First-principles data

Bi2Mn2Se5 in P-3m1 by HSE -> computed minimum vertical gap between the valence and conduction bands 0.78 eV
FeSb2O6 in P42/mnm by GGA-PBE -> enthalpy of formation -1.28 eV per atom
α-PdCl2 in Pnnm by HSE06 with spin-orbit coupling -> computed Eg 2.28 eV
Ni₂CuGa in Fm3̄m, No. 225 by r²SCAN -> computed Eg 0.00 eV
Fe₄BeP in P3̄m1, No. 164 by r²SCAN -> magnetization M 1.65 μ_B/atom
Na₂CoTiO₄ in P2/c, No. 13 by r2SCAN+U -> average volume per atom 10.6 Å³/atom
Li₉Sm₂Tl₅ in C2, No. 5 by r²SCAN (remark: 4f moments left out) -> magnetization M 0.00 μ_B/atom
Ti₂Fe₅ in P6/mmm, No. 191, double counting: fixed, kelvin: 600 by PBEsol+DMFT at 600 K with a fixed double counting, paramagnetic -> DMFT spectral gap in the paramagnetic state 0.0 eV, mass enhancement m*/m from DFT+DMFT 2.6, Sommerfeld coefficient γ per formula unit from DMFT 107.6 mJ/(mol K²), largest long-lived local moment along one axis in paramagnetic DMFT 1.3 μB, largest equal-time local moment along one axis in DMFT 2.20 μB
Ba₃SrCuO₅ in Cmcm, No. 63 by r²SCAN -> formation energy with respect to competing phases 36 meV atom⁻¹
AgAuSe2 in C2/m by r2SCAN+rVV10 -> enthalpy of formation -0.11 eV per atom
RbAlO₂ in I4̄2d, No. 122 by r²SCAN -> enthalpy of formation -2.79 eV per atom
LiOH in Ama2, No. 40 by HSE -> enthalpy of formation -1.60 eV per atom; vs experiment: LiOH (P4/nmm): formation enthalpy = -487.4 kJ/mol (powder, 298.15 K, solution calorimetry in water)